Formula  Space group  System  Functional  Remark  Result  lab value
Li$_{2}$AgF$_{4}$  C2/c, no. 15  -  DFT (r2SCAN)  -  density 4.30 g/cm³; energy above competing phases 33 meV/atom; cohesive energy 3.70 eV/atom  -
MAX-phase Zr$_{2}$InN  -  (10-10) slab  the study of adsorption in HSE06 (starting from r²SCAN's structures)  -  adsorption energy of O by HSE06 -1.819 eV  -
monoclinic gallium(III) sulfide  Cc, no. 9  -  DFT (r2SCAN)  -  bulk modulus 38 GPa  bulk modulus 47 GPa (powder, high-pressure X-ray diffraction)
TiV$_{2}$Se$_{4}$  C2/m, no. 12  -  DFT (r2SCAN)  -  energy of formation -1.14 eV/atom  -
Y$_{7}$Mn$_{8}$ScTe$_{8}$O$_{48}$  P-1, no. 2  -  r²SCAN+U  the magnetic order is undecided  largest atomic moment 3.36 μB; magnetisation 0.00 T; lead of parallel spins over the best other order -1 meV per magnetic atom  -
Cs$_{6}$OCl$_{4}$  R-3c, no. 167  (10-10) slab  r²SCAN+rVV10  -  surface energy 0.28 J/m2  -
BaMn$_{2}$O$_{3}$  Immm, no. 71  -  DFT (r2SCAN)  -  elongation of the equilibrium shape 1.04; flatness of the equilibrium shape 1.14; share of the equilibrium shape on its main form of face 43 %; mean surface energy of the equilibrium shape 0.858 J/m²; formation energy of a 5 nm particle -2.149 eV per atom; sphericity of the equilibrium shape 0.95  -
Mg$_{3}$Pt$_{4}$Al  P4/mmm, no. 123  -  DFT (r2SCAN)  -  energy of formation -0.97 eV/atom  -
W3P  I-42m  -  DFT (r2SCAN)  -  volume 14.5 Å³/atom  -
lanarkite (monobasic lead sulfate)  -  -  DFT (r2SCAN)  -  shear modulus 15 GPa; Young's modulus 40 GPa  -
La$_{2}$HgO$_{4}$  C2/m, no. 12  -  hybrid DFT (HSE06)  -  volume 17.6 Å³/atom  -
In$_{3}$S$_{4}$  I-43m, no. 217  (100) slab  DFT (r2SCAN)  on (100), O next to In, H to S  barrier to splitting adsorbed H2O in r2SCAN 0.88 eV; barrier to splitting gaseous H2O in r2SCAN 0.34 eV; energy of H2O's fragments side by side in r2SCAN 0.28 eV; transition-state energy for splitting H2O in r2SCAN 0.341 eV  -
Sc$_{7}$Ga$_{2}$Te$_{2}$  Imm2, no. 44  -  DFT-PBEsol  -  bulk modulus 75 GPa  -
Ba$_{3}$Bi$_{2}$O  Pbam, no. 55  -  r²SCAN+rVV10  -  shear modulus 19 GPa; Young's modulus 48 GPa  -
Ag$_{5}$Se$_{3}$  P-1, no. 2  (101) slab  DFT (r2SCAN)  -  work function 5.53 eV  -
Rb$_{2}$PbO$_{2}$  P-1, no. 2  -  hybrid DFT (HSE06)  -  theoretical band gap 2.70 eV  -
YCu2Sb2  Cmcm  (170) surface  DFT (r2SCAN)  -  work function 4.27 eV  -
V5Ga2C3  R-3m  -  DFT (r2SCAN)  -  energy of formation -0.60 eV/atom  -
Ca2TiIrO6  P21/c  -  DFT (r2SCAN)  -  density 6.12 g/cm³; energy above competing phases 23 meV/atom; cohesive energy 5.95 eV/atom; states at Fermi level 0.39 per eV per atom  -
Y$_{17}$Bi$_{6}$GaO$_{36}$  P1, no. 1  (100) slab  DFT (r2SCAN)  may be polar  surface energy 1.05 J/m2  -
RbBa7W8O32  P1  (103) surface  DFT (r2SCAN)  -  surface energy 0.48 J/m2  -
Sc6Se2S  P21/c  -  DFT (r2SCAN)  -  energy of formation -1.24 eV/atom  -
Ta$_{2}$Be  I4/mcm, no. 140  -  DFT (r2SCAN)  -  mean surface energy of the equilibrium shape 2.96 J/m²; flatness of the equilibrium shape 1; elongation of the equilibrium shape 1.04; sphericity of the equilibrium shape 0.97; formation energy of a 5 nm particle 0.149 eV per atom  -
bismuth selenite  P2$_{1}$/c, no. 14  tin on the bismuth site (Sn$_{\mathrm{Bi}}$)  r²SCAN, against HSE06's band edges  -  defect's donor level, below the conduction-band bottom 2.32 eV; defect's acceptor level, above the valence-band top 2.45 eV; defect's deepest level, from the nearer band edge 2.32 eV  -